## L21 AlCu₂Ti, +2.4% biaxial strain in the (111) plane
DFT (r2SCAN) results
lattice constant a: 6.059 Å
density: 6.036 g/cm³
mean distance to the nearest neighbour: 2.556 Å
shortest distance from Ti to its first shell of neighbours: 2.579 Å
longest distance from Ti to its first shell of neighbours: 2.638 Å
strain normal to the (111) plane: -1.048 %
experiment: unstrained AlCu2Ti (Fm-3m): a = 6.024 Å

## Al₈Cu₃NiRu₄ (space group Amm2), -1% biaxial strain in the (010) plane
DFT (r2SCAN) results
lattice constant a: 2.972 Å
lattice constant b: 5.896 Å
lattice constant c: 23.44 Å
density: 7.030 g/cm³
mean distance to the nearest neighbour: 2.528 Å
shortest distance from Ru to its first shell of neighbours: 2.505 Å

## C₂H₈ClN₅O (space group P1̄)
r²SCAN+D3(BJ) results
lattice constant a: 6.102 Å
lattice constant b: 6.136 Å
lattice constant c: 8.744 Å
density: 1.602 g/cm³
mean distance to the nearest neighbour: 1.140 Å
shortest distance from N to its first shell of neighbours: 1.019 Å

## B4N2PSb (space group Cm), -3% biaxial strain in the (100) plane
r²SCAN+rVV10 results
lattice constant a: 13.74 Å
lattice constant b: 2.583 Å
lattice constant c: 5.187 Å
density: 4.241 g/cm³
mean distance to the nearest neighbour: 1.621 Å
shortest distance from B to its first shell of neighbours: 1.407 Å

## Ni₅Pd (space group C2/m), no spin
DFT (PBEsol) results
lattice constant a: 10.67 Å
lattice constant b: 2.546 Å
lattice constant c: 5.048 Å
density: 9.967 g/cm³
mean distance to the nearest neighbour: 2.444 Å

## BaLaPd2P2 (space group P-3m1), -3.6% biaxial strain in the (0001) plane
DFT (r2SCAN) results
lattice constant a: 4.090 Å
lattice constant c: 8.995 Å
density: 7.021 g/cm³
mean distance to the nearest neighbour: 2.652 Å
shortest distance from Ba to its first shell of neighbours: 3.340 Å
longest distance from Ba to its first shell of neighbours: 3.408 Å

## ordered Ga₂.₅Al₀.₅NAs₂ (space group Cm), +1.5% uniaxial strain along [001]
DFT (r2SCAN) results
lattice constant a: 15.87 Å
lattice constant b: 3.748 Å
lattice constant c: 7.692 Å
density: 5.259 g/cm³
mean distance to the nearest neighbour: 2.171 Å
shortest distance from As to its first shell of neighbours: 2.379 Å

## Zn₃Mg₄O₇ (space group R3̄m), -1% biaxial strain in the (0001) plane
DFT (r2SCAN) results
lattice constant a: 2.963 Å
lattice constant c: 51.55 Å
density: 5.151 g/cm³
mean distance to the nearest neighbour: 2.096 Å
shortest distance from Zn to its first shell of neighbours: 2.123 Å
longest distance from Zn to its first shell of neighbours: 2.131 Å

## YGaB₆N₈ (space group Pmm2), at 1 GPa
r²SCAN+rVV10 results
lattice constant a: 2.679 Å
lattice constant b: 11.71 Å
lattice constant c: 5.016 Å
density: 3.540 g/cm³
mean distance to the nearest neighbour: 1.524 Å
mean distance from the Y site to its 3 nearest neighbours: 1.890 Å

## SnCu₅Si (space group P4/mmm), -1% uniaxial strain along [110]
DFT (r2SCAN) results
lattice constant a: 3.969 Å
lattice constant c: 6.161 Å
density: 7.947 g/cm³
mean distance to the nearest neighbour: 2.453 Å
shortest distance from Cu to its first shell of neighbours: 2.363 Å
longest distance from Cu to its first shell of neighbours: 3.080 Å

## Fe2Si (space group P-3m1), -0.5% biaxial strain in the (0001) plane
DFT (PBEsol) results
lattice constant a: 3.865 Å
lattice constant c: 4.793 Å
density: 7.486 g/cm³
mean distance to the nearest neighbour: 2.353 Å
shortest distance from Fe to its first shell of neighbours: 2.335 Å
longest distance from Fe to its first shell of neighbours: 2.409 Å
experiment: unstrained Fe2Si (P-3m1): a = 3.978, c = 5.069 Å (single crystal, single-crystal X-ray diffraction); unstrained Fe2Si (phase not stated): density = 7 g/cm³

## PbMgBa₆O₂ (space group Fm3̄m)
DFT (r2SCAN) results
lattice constant a: 11.07 Å
density: 5.323 g/cm³
mean distance to the nearest neighbour: 2.997 Å
shortest distance from Ba to its first shell of neighbours: 2.768 Å
longest distance from Ba to its first shell of neighbours: 2.768 Å